We ran r2SCAN on the cubic Sc$_{6}$Os$_{7}$Al$_{8}$Si$_{8}$(111) surface (Fm$\bar{3}$m, cubic) and found that its E$_{surf}$ is 1.73 J m⁻². We ran r2SCAN on YB6 (Pm-3m) and found that its bulk modulus B$_{0}$ is 180 GPa. Experiment gives YB6 (Pm-3m) a bulk modulus of 165.9 GPa (cubic CaB6-type, 300 K, synchrotron X-ray diffraction in diamond anvil cell). When tetragonal ordered Ta$_{0.6}$Nb$_{0.4}$Ir$_{3}$ (P4/mmm, tetragonal) is calculated with r2SCAN, the ρ is 20.25 g/cm³, the energy relative to the most stable decomposition products is 4 meV atom⁻¹, the E$_{coh}$ is 7.90 eV/atom and the N(E$_{F}$) is 0.29 per eV per atom. When monoclinic Nd$_{2}$Zr$_{3}$N$_{3}$ (P2$_{1}$/c, monoclinic) is calculated with r2SCAN, the volume per atom is 17.4 Å³ per atom. When orthorhombic KLaSi (Cmcm, orthorhombic) is calculated with r2SCAN, the volume per atom is 40.3 Å³ per atom. When hexagonal B$_{3}$O$_{3}$N (P6$_{3}$/mmc, hexagonal) is calculated with the RPA on formation and cohesion (on r2SCAN's orbitals), the compound formation energy from RPA total energies is -2.13 eV/atom and the atomisation energy per atom within the random phase approximation (RPA) is 6.26 eV/atom. We ran r2SCAN on hexagonal ThGaSi (P6/mmm, hexagonal) and found that its bulk modulus B$_{0}$ is 102 GPa. We ran r2SCAN on CuSc2O4 (P21/c) and found that its volume per atom is 11.1 Å³ per atom.